Calculations on SrAl2S4 in Cccm with DFT-HSE06 yield a calculated widest gap near the Fermi level of 5.011 eV and a calculated gap between filled and empty levels of 5.011 eV.
With DFT-r2SCAN, we obtain for BaSr2Sc2O6 in I4/mmm a volume of 15.8 Å³/atom.
When InAs0.50Sb0.50 (alloy, zinc blende, F-43m) is measured, the band gap is 0.11 eV (film, 5 K, magneto-infrared transmission). With DFT-HSE06, we obtain for the (100) surface of In2AsSb in P4/nmm (5.7 Å film) a calculated band gap of 0.00 eV.
Calculations on the (100) surface of ScRhAu2 in I4/mmm (7.8 Å film) with DFT-HSE06 yield a work function of 4.21 eV.
With PET-OMat-S+D3(BJ) (machine-learned potential), we obtain for Sr₃Ca₅LuAs₆ in P31m (mid pair) an interaction energy of the pair (negative for attraction) of 0.583 eV.
With r2SCAN+rVV10, we obtain for Mn₂AlSi(100) in I4/mmm (film thickness 3.7 Å) (remark: doubtful) a density of states within about 0.2 eV of the Fermi level of 0.517 states/eV per atom and a spin polarisation near the Fermi level of -67.21 %.
With r2SCAN+rVV10, we obtain for Ni₅Ga₂Sb(100) in I4/mmm (film thickness 9.3 Å) (remark: doubtful: the average over energy may be far from the value at the Fermi level itself, and can even change the other way) a density of states within about 0.2 eV of the Fermi level of 0.586 states/eV per atom.
With DFT-HSE06, we obtain for a Cr substitutional on vanadium (Cr_V) in VWTaC₃ in P3m1 (sublattice concentration 1/4) (remark: doubtful: the cells may be in different spin or electronic states, so their differences needn't come from the stated change) a density of states within about 0.4 eV of the Fermi level of 0.247 states/eV per atom and a net spin moment of the cell of 5.655 μB.
Calculations on Be7FeCu8 in I4/mmm (close pair) with SOGGA yield a density of states within about 0.4 eV of the Fermi level of 0.331 states/eV per atom, a spin polarisation near the Fermi level of -19.09 %, a net spin moment of the cell of 4.238 μB and a largest spin moment on one atom of 2.153 μB.
Calculations on the (100) surface of NdSF in P4/nmm (5.8 Å film) with DFT-r2SCAN (remark: doubtful: the cell isn't fully relaxed) yield an electron affinity of 4.62 eV.
Calculations on TiMoN₂ in P3̄m1 with SevenNet-l3i5 (machine-learned potential) yield a volume of 10.1 Å³/atom.
With rev-vdW-DF2, we obtain for a Ga substitutional on Si (Ga_Si) in Pt₂Co₂SiGe in P4mm (sublattice concentration 1/4) a density of states within about 0.4 eV of the Fermi level of 0.952 states/eV per atom, a spin polarisation near the Fermi level of -37.94 %, a net spin moment of the cell of 4.568 μB and a largest spin moment on one atom of 0.920 μB.
Calculations on neutral H in an interstitial position (Hᵢ) in RbLiSe in P4/nmm (calculated in a cell of 24 atoms) with DFT-r2SCAN yield a net spin moment of the cell of 1 μB and a largest spin moment on one atom of 0.291 μB.
With DFT-HSE06, we obtain for Te substituting for Cu (site 1 of 2) in kesterite Cu2ZnSnSe4 in I-4 (1 in 8) (remark: doubtful: a missing or small moment may come from starting with too little spin, or none) a calculated gap between filled and empty levels of 0.000 eV.
With optPBE-vdW, we obtain for LaY₂In₃Se₆ in C2/m a hole mass (harmonic mean over directions) of 0.264 m_e and an energy of mixing from YInSe2 and LaInSe2 in the R-3m structure of 3.628 meV/atom.
With DFT-r2SCAN, we obtain for BaGeP₂(110) in I4̄2d (film thickness 5.1 Å) a surface energy of 0.47 J/m2.
Calculations on HfH2Se2 in C2/m with DFT-r2SCAN (remark: doubtful) yield a mean electron mass of 0.53 m_e.
Calculations on In₄GaPAs₄ in Cm with PET-OMAD-S (machine-learned potential) yield an energy of formation of -0.22 eV/atom.
Calculations on YHfPt₄Ga₂ in P6̄m2 with DFT-r2SCAN yield a calculated band gap of 0.00 eV.
In experiments on AlP (F-43m), the static permittivity is 9.8 (compilation). With DFT-PBEsol, we obtain for zinc-blende AlP in F4̄3m a static permittivity of 10.5.
With SOGGA, we obtain for a Cr substitutional on Ti (Cr_Ti) in rutile TiO₂ (sublattice concentration 1/8) a net spin moment of the cell of 2.001 μB and a largest spin moment on one atom of 1.878 μB.
With DFT-PBEsol, we obtain for a neutral Mn-on-Cr antisite in Mn2Cr3AlSe8 in R-3m (28-atom cell) a net spin moment of the cell of 38.93 μB and a largest spin moment on one atom of 4.110 μB.
With BEEF-vdW, we obtain for ZrCuAl in P6̄2m (remark: doubtful: it includes the strain energy of another functional's geometry) an energy of formation of -0.41 eV/atom.
Calculations on a Zn substitutional on Tl (Zn_Tl) in Tl₂ZrBr₆ in C2/m (sublattice concentration 1/8) with DFT-r2SCAN yield a mean distance from the doped site to its 5 nearest neighbours of 2.684 Å and a change in volume per atom of 1.980 %.
With PET-OMat-S (machine-learned potential), we obtain for PbCdSn₂Te₄(010) in C2/m (film thickness 8.8 Å) a surface energy of 0.13 J/m2.
With DFT-PBEsol, we obtain for the (010) surface of Ru2Co3Ni2 in Cm (8.9 Å film) (remark: doubtful) a mean distance to the nearest neighbour of 2.435 Å, a distance between the film's outermost nuclei of 7.048 Å and a shortest distance between two atoms of 2.396 Å.
With DFT-HSE06, we obtain for neutral B in an interstitial position (Bᵢ) in TaW₇ in R3̄m (W-rich environment, 32 atoms per supercell) (remark: doubtful: it includes the strain energy of another functional's geometry) a defect formation energy of 1.93 eV.
Calculations on a neutral P vacancy (next to 3 Ti and 3 V) in TiV3C2P2 in P3m1 (32-atom cell) with DFT-r2SCAN yield a mean outward shift of the defect site's first shell of neighbours of 0.045 Å and a largest shift of a host atom of 0.079 Å.
Calculations on LaY₅Bi₆(010) in C2/m (film thickness 20.0 Å) with optB88-vdW yield a density of states within about 0.2 eV of the Fermi level of 0.244 states/eV per atom.
Calculations on the (100) surface of Rb2RuCl5Br in I4mm (3.5 Å film) with SevenNet-0 (machine-learned potential) yield a surface energy of 0.10 J/m2.
With DFT-HSE06, we obtain for a Si substitutional on P (Si_P) in CoPSe in P2₁/c (sublattice concentration 1/8) (remark: doubtful: it includes the strain energy of another functional's geometry) a substitution energy of 0.92 eV.
With r2SCAN+rVV10, we obtain for BaMnFeP2 in I-4m2 a density of states within about 0.2 eV of the Fermi level of 0.607 states/eV per atom, a spin polarisation near the Fermi level of 11.90 % and a largest spin moment on one atom of 3.217 μB.